PBEsol gives the (101) surface of ZrO2 (P42/nmc) (11.8 Å film) a conduction band minimum below the vacuum level of 3.20 eV. As measured, ZrO2 (phase not stated) has an electron affinity of 2.07 eV. PBE+D3(BJ) gives a freestanding sheet of Sn$_{3}$SSe$_{5}$ (R3) (1L nanosheet) (remark: doubtful) a conduction band minimum below the vacuum level of 5.21 eV. PBE+D3(BJ) gives a freestanding sheet of Bi$_{2}$OS$_{2}$ (P4/nmm) (1L nanosheet) a conduction band minimum below the vacuum level of 4.06 eV. RPBE gives the ordered Sn$_{0.5}$Ge$_{0.5}$O$_{2}$(001) surface (P2$_{1}$/c) (9.8 Å thin film) a conduction band minimum below the vacuum level of 6.36 eV. PBE+D3 gives a (001) film of CsI (about 12 Å thick) a conduction band minimum below the vacuum level of 1.52 eV. HSE06 gives a freestanding sheet of As$_{2}$Te$_{3}$ a conduction band minimum below the vacuum level of 4.17 eV. PBE gives the Na$_{3}$HF$_{2}$(100) surface (C2/m) (5.0 Å thin film) a conduction band minimum below the vacuum level of 1.08 eV. PBE gives the theta-Al$_{2}$O$_{3}$(100) surface (5.8 Å thin film) a conduction band minimum below the vacuum level of 2.81 eV. Experimentally, Al2O3 (amorphous) has an electron affinity of 3 eV. PBE gives the (001) surface of rock-salt ZnO (Fm-3m) (4.3 Å film) a conduction band minimum below the vacuum level of 4.49 eV. In experiments on ZnO (P63mc), the electron affinity is 4.35 eV (approximate). HSE06@PBE gives the ordered Zr$_{0.5}$Hf$_{0.5}$O$_{2}$(001) surface (P2/c) (5.3 Å thin film) a conduction band minimum below the vacuum level of 1.58 eV. PBE gives Te substituting for S in a sheet of GaS (1 in 18) (remark: doubtful) a conduction band minimum below the vacuum level of 3.88 eV. PBEsol predicts that the 4H-SiC(10$\bar{1}$0) surface (10.7-Å-thick slab passivated with hydrogen) has a conduction band minimum below the vacuum level of 2.51 eV. LDA+U predicts that a freestanding sheet of brucite-type H$_{2}$MnO$_{2}$ (2L) (remark: not the ground state) has a conduction band minimum below the vacuum level of 1.24 eV. r²SCAN+D4 predicts that the monoclinic NaOH(010) surface (5.1 Å thin film) has a conduction band minimum below the vacuum level of 1.35 eV. HSE06@PBE gives the ordered AlP$_{0.5}$As$_{0.5}$(11$\bar{2}$0) surface (R3m) (5.9 Å thin film) a conduction band minimum below the vacuum level of 4.91 eV. PBEsol predicts that the (11$\bar{2}$0) facet of K$_{4}$PtPd intermetallic (R$\bar{3}$m) (5.4 Å thin film) has a conduction band minimum below the vacuum level of 1.77 eV. vdW-DF2 predicts that a neutral Mg vacancy in a sheet of ordered Mg$_{0.5}$Cd$_{0.5}$Cl$_{2}$ (calculated in a cell of 24 atoms) has a conduction band minimum below the vacuum level of 8.19 eV. LDA predicts that the BaCO$_{3}$(11$\bar{2}$0) surface (R3m) (8.1 Å thin film) has a conduction band minimum below the vacuum level of 1.52 eV. rVV10 gives a 2D sheet of InBiI2Br4 (P1) (2 layers thick) a conduction band minimum below the vacuum level of 4.75 eV. PBE gives the Ruddlesden–Popper LiLaTiO$_{4}$(100) surface (9.4 Å thin film) a conduction band minimum below the vacuum level of 2.67 eV. r2SCAN gives the zinc-blende Si$_{0.5}$Ge$_{0.5}$(110) surface (F$\bar{4}$3m) (5.9-Å-thick slab passivated with hydrogen) a conduction band minimum below the vacuum level of 3.06 eV. HSE06@PBE gives a freestanding sheet of BiSbSeTe$_{2}$ (R3m) (2L) (remark: doubtful) a conduction band minimum below the vacuum level of 4.27 eV. RPBE predicts that the (010) facet of K$_{2}$PtS$_{2}$ (potassium platinum sulfide) (Immm) (6.9 Å thin film) has a conduction band minimum below the vacuum level of 2.41 eV. PBE+D3 predicts that a freestanding sheet of ordered In$_{0.5}$Ga$_{0.5}$S$_{0.5}$Se$_{0.5}$ (P3m1) (2L) (remark: doubtful) has a conduction band minimum below the vacuum level of 4.17 eV. PBE+D3(BJ) gives a freestanding sheet of Sn$_{3}$ZnO$_{4}$ (tin zinc oxide) (Pmm2) (2L) (remark: doubtful) a conduction band minimum below the vacuum level of 3.36 eV. PBEsol predicts that the (110) surface of rock-salt PbTe (Fm-3m) (9.1 Å film) has a conduction band minimum below the vacuum level of 3.94 eV. Experiment gives PbTe (Fm-3m) an electron affinity of 4.6 eV (photoemission). PBEsol predicts that a sheet of Hf2TiS6 (C2/m) (2 layers) has a conduction band minimum below the vacuum level of 5.77 eV. PBE predicts that the (010) facet of BaGa$_{2}$As$_{2}$ (barium gallium arsenide) (P2$_{1}$/c) (10.1 Å thin film) has a conduction band minimum below the vacuum level of 3.44 eV. PBE gives the (100) surface of Pb5Se4Te (C2/m) (12.6 Å film) a conduction band minimum below the vacuum level of 3.83 eV. PBEsol gives the zinc-blende BAs(110) surface (6.8 Å thin film) a conduction band minimum below the vacuum level of 4.90 eV. HSE06@PBE gives the corundum-type In$_{2}$O$_{3}$(0001) surface (7.3 Å thin film) a conduction band minimum below the vacuum level of 4.90 eV. Measurements on In2O3 (Ia-3) find an electron affinity of 4.45 eV. HSE06@PBE gives the (100) facet of InGaAlAs$_{3}$ (indium gallium aluminum arsenide) (Imm2) (4.1 Å thin film) a conduction band minimum below the vacuum level of 3.40 eV.